First-principles data

Crystal & Space group & Case & Theory & Volume per atom [Å^3/atom] & measured \\
\hline
SnGeSb4Te8 & R-3m & at 3 GPa & DFT (LDA) & 28.8 & - \\
C15 ScIr2 & - & - & DFT-r2SCAN & 16.6 & volume 16.53 Å³/atom (diffraction) \\
B2 ScRu & - & - & RPBE & 17.0 & volume 16.43 Å³/atom (diffraction) \\
LiCdPO4 & I-4 & +1.6% biaxial strain in the (110) plane & DFT-PBE & 14.0 & unstrained LiCdPO4 (Pna21): volume 11.54 Å³/atom (diffraction) \\